[DFT-PBEsol] YSbV2O8 [P2, #3]: volume = 15 Å³/atom
[PET-OMat-S (machine-learned potential)] Ag10InSn [C2/m], -1.5% biaxial strain in the (001) plane: volume = 19 Å³/atom
[DFT-HSE06] Ga3In2As4Sb [Cm, #8]: volume = 26 Å³/atom
[PET-OMAD-S (machine-learned potential)] Ta3WSi2 [Fmm2, #42]: volume = 15 Å³/atom
[PET-OMAD-S (machine-learned potential)] Sr2CdPbTe4 [P2/m, #10]: volume = 33 Å³/atom
[PET-OMat-S (machine-learned potential)] Ni3Sn4 [C2/m, #12], at 10 GPa: volume = 17 Å³/atom; vs experiment: Ni3Sn4 (C2/m) at ambient pressure: volume 17.86 Å³/atom (diffraction)
[BLYP] La2PbSnO6 [R-3, #148]: volume = 18 Å³/atom
[DFT-r2SCAN] Sn3Si7 [I-4m2, #119], uniaxially strained by +1.5% along [110]: volume = 24 Å³/atom
[rev-vdW-DF2] TaZnGe2 [P4/mmm, #123]: volume = 17 Å³/atom
[DFT-r2SCAN] Fe2Ni2Al [R-3m, #166]: volume = 12 Å³/atom
[r²SCAN+rVV10] WPt3 [P63/mmc, #194]: volume = 15 Å³/atom
[r²SCAN+rVV10] SrIrCoB2 [I-4m2]: volume = 15 Å³/atom
[GFN1-xTB (tight binding)] germanium carbide (GeC) [P42/mnm, #136]: volume = 13 Å³/atom
[DFT-PBEsol] Sc3Ru2Al [P4/mmm]: volume = 17 Å³/atom
[PET-OMat-S (machine-learned potential)] Y2Pt3RhAl2 [P3m1, #156]: volume = 19 Å³/atom
[HSE12s] Zr2Ti2PbSb [I4mm, #107]: volume = 21 Å³/atom